## Sn2Al2FeMn in P-4m2, under biaxial strain of -3.6% in the (001) plane
DFT (PBEsol) results
calculated band gap Eg: 0.0 eV

## Mo3NbS8 in P-6m2, under biaxial strain of -3% in the (0001) plane
PBE+D3(BJ) results
average DOS within approximately ±0.4 eV of the Fermi level: 0.196 states/eV per atom
strain energy: 29.78 meV per atom
mean in-plane stress σ∥ (positive = tensile): -9.189 GPa

## wurtzite GaP in P63mc
DFT (PBE) results
crystallographic density Dx: 4.004 g cm⁻³
mean NN distance: 2.382 Å
a: 3.883 Å
c lattice constant: 6.398 Å
⟨d⟩ from the P site to its 4 NNs: 2.385 Å
experiment: GaP (P63mc): a = 3.842, c = 6.335 Å (nanostructure, synchrotron X-ray diffraction); GaP (zinc blende, F-43m): density = 4.138 g/cm³

## HfSiC2 in P3m1
DFT (PBE) results
hole effective mass (harmonic mean over directions): 0.884 m_e

## ordered Hf0.5Zr0.5O2 in P-4m2, under biaxial strain of -0.75% in the (001) plane
PET-OMat-S (machine-learned potential) results
remark: without LO-TO splitting
highest-frequency Γ mode without LO–TO splitting: 655 cm⁻¹

## CdI2-type MgBr2 in P-3m1, +1% biaxial strain in the (0001) plane, other dimensions held
PBE+D3(BJ) results
static dielectric constant ε0: 6

## Sc3BPb in Pm-3m
PET-OMat-S (machine-learned potential) results
polycrystalline longitudinal sound velocity: 5.521 km s⁻¹
aggregate shear-wave velocity VS: 3.464 km s⁻¹
Debye temperature from elastic constants: 414.6 K

## ordered PbS0.2Te0.8 in I4/mmm
DFT (PBE) results
hole effective mass (harmonic mean over directions): 0.141 m_e

## CuSe in P4/nmm
PBE+D3(BJ) results
volume per atom: 18 A^3/atom
experiment: CuSe (P63/mmc): volume = 19.31 Å³/atom (diffraction)

## Mg2Co3O5 in Imm2
DFT (PBEsol) results
volume per atom: 11 A^3/atom

## calcium monosilicide in F-43m
TPSS results
remark: doubtful: it includes the strain energy of another functional's geometry
ΔE (vs. Cmcm phase): 1343 meV per atom

## Ge2SnSiO8 in Pm, +0.5% biaxial strain in the (001) plane
rigid-ion Morse (force field) results
volume per atom: 10 A^3/atom

## Ga5AlSb6 in Pm
PET-OMat-S (machine-learned potential) results
G_VRH: 29.98 GPa
Young's modulus (Voigt–Reuss–Hill average): 74.05 GPa

## WSSe in Cm, +1.5% uniaxial strain along [010]
GLLB-SC results
calculated Eg^dir: 1.815 eV
experiment: WSSe (alloy, P63/mmc): optical gap = 1.77 eV (1 layer, micro-photoluminescence peak)

## ordered Cd0.5Hg0.5Se in P3m1, under biaxial strain of -1.5% in the (11-20) plane
DFT (PBEsol) results
perpendicular strain ε⊥ along the (11-20) normal: 1.803 %

## AlB2-type chromium diboride, under 16 GPa pressure
DFT (PBEsol) results
average DOS within approximately ±0.2 eV of the Fermi level: 0.785 states/eV per atom
mean carrier speed at the Fermi energy: 2.825 10⁵ m/s
spin polarization around the Fermi energy: 54.39 %
maximum site-projected spin moment: 0.645 Bohr magnetons
experiment: CrB2 (P6/mmm): ordered moment = 0.5 μB (for Cr, in a cycloidal order, by neutron scattering, on a very thin sample)

## Nb2ZrHfSi8 in Imm2
MACE-MPA-0 (machine-learned potential) results
K0: 158 GPa

## PbBaN2C2S2Cl2 in Pm, uniaxially strained by -1.6% along [010]
revTPSS results
calculated band gap Eg: 3.1 eV

## SnCdO2 in Cm, on the lattice of SnGeO2
HSE06 hybrid DFT results
calculated Eg^dir: 1.857 eV

## V6CN5 in P2/m
optB86b-vdW results
average DOS within approximately ±0.4 eV of the Fermi level: 0.805 states/eV per atom

## ordered Sn0.125Si0.875 in Pm, under biaxial strain of -1% in the (001) plane
DFT (PBEsol) results
a: 6.417 Å
length of lattice vector b: 3.877 Å
c lattice constant: 6.843 Å
crystallographic density Dx: 3.075 g cm⁻³
mean NN distance: 2.363 Å
shortest Si–X distance (X in the first shell): 2.308 Å

## Nb3ReS4Se4 in P3m1, at 4 GPa
DFT-LDA results
total magnetic moment per atom: 0.0 μB/atom

## Nb2LiNaO6 in R3
MACE-MPA-0 (machine-learned potential) results
volume per atom: 12 A^3/atom

## AuCrO2 in C2/m
HSE06 hybrid DFT results
remark: doubtful: the k-points may have missed a band edge, or a crossing of bands
calculated band gap Eg: 2.1 eV

## beta-Hg in I4/mmm
PET-OMat-S (machine-learned potential) results
remark: doubtful: it relaxed to a cell whose proportions differ from the given one's by over 8%
K0: 4 GPa
experiment: Hg (α, rhombohedral, R-3m): bulk modulus = 38.2 GPa

## Mg3ZnO4 in Pm-3m
DFT (PBE) results
ΔE (vs. P4/mmm phase): -1.98 meV per atom

## Mg2GeSiN4 in Pc, uniaxially strained by +2.25% along [100]
DFT-LDA results
calculated band gap Eg: 3.6 eV

## ordered W0.25Mo0.75S2 in Imm2
PBE+D3(BJ) results
calculated Eg^dir: 1.488 eV

## TaFePbO5 in C2/c
r2SCAN meta-GGA results
total magnetic moment per atom: 0.0 μB/atom

## HfSi7C8 in P3m1
GFN1-xTB (tight binding) results
calculated band gap Eg: 1.5 eV

## In2As4N3Sb3 in P3m1
optB88-vdW results
average DOS within approximately ±0.4 eV of the Fermi level: 0.426 states/eV per atom

## NiCo2Fe in P-6m2
DFT (PBEsol) results
average DOS within approximately ±0.2 eV of the Fermi level: 1.164 states/eV per atom
mean carrier speed at the Fermi energy: 2.496 10⁵ m/s
spin polarization around the Fermi energy: -53.54 %
maximum site-projected spin moment: 2.175 Bohr magnetons
direction-averaged Drude plasma frequency: 5.449 eV
basal-plane Drude plasma energy ħω_p: 5.653 eV